RhAuAl$_{2}$ (Cm, monoclinic)
functional: r2SCAN meta-GGA
volume per atom: 14.8 A^3/atom

lanthanum cobalt manganese oxide (La$_{2}$CoMnO$_{6}$) (C2/m, monoclinic)
functional: r²SCAN+U
volume per atom: 11.8 A^3/atom

MnTeS$_{4}$ (P2/m, monoclinic)
functional: r²SCAN+rVV10
volume per atom: 21.2 A^3/atom

CaPdAl (Pnma)
functional: r2SCAN meta-GGA
volume per atom: 20.3 A^3/atom

V$_{12}$Au$_{3}$Si (Pmmm, orthorhombic)
functional: r2SCAN meta-GGA
volume per atom: 14.1 A^3/atom

BaCoPdSb$_{2}$ (P4/nmm, tetragonal)
functional: r2SCAN meta-GGA
volume per atom: 24.1 A^3/atom

KHg$_{2}$PdF$_{8}$ (P-1, triclinic)
functional: r2SCAN meta-GGA
volume per atom: 15.5 A^3/atom

ErBiGeO$_{5}$ (Pbca, orthorhombic)
functional: r2SCAN meta-GGA
volume per atom: 13.9 A^3/atom
measured: volume 13.86 Å³/atom (diffraction)

Sr3PtP2 (Pnma)
functional: r²SCAN+rVV10
volume per atom: 26.0 A^3/atom

CaLaPd$_{2}$Al$_{4}$ (Amm2, orthorhombic)
functional: r2SCAN meta-GGA
volume per atom: 20.9 A^3/atom

Gd$_{2}$(C$_{3}$H$_{2}$O$_{6}$)$_{3}$·6H$_{2}$O (R32, rhombohedral)
functional: r²SCAN+rVV10
volume per atom: 10.2 A^3/atom

NbRh$_{3}$Al$_{2}$ (P4/mmm, tetragonal)
functional: r2SCAN meta-GGA
volume per atom: 14.0 A^3/atom

CsUSe2F (P21/m)
functional: r²SCAN+rVV10
volume per atom: 31.8 A^3/atom

C$_{12}$H$_{44}$N$_{4}$O$_{16}$P$_{4}$ (P-1, triclinic)
functional: r²SCAN+rVV10
volume per atom: 8.0 A^3/atom

Au$_{14}$ZnSn (P4/mmm, tetragonal)
functional: r2SCAN meta-GGA
volume per atom: 17.6 A^3/atom

Sr2GaTaO6 (Fm-3m)
functional: r2SCAN meta-GGA
volume per atom: 12.3 A^3/atom
measured: Sr2GaTaO6 (I4/m): volume 12.27 Å³/atom (298 K, diffraction)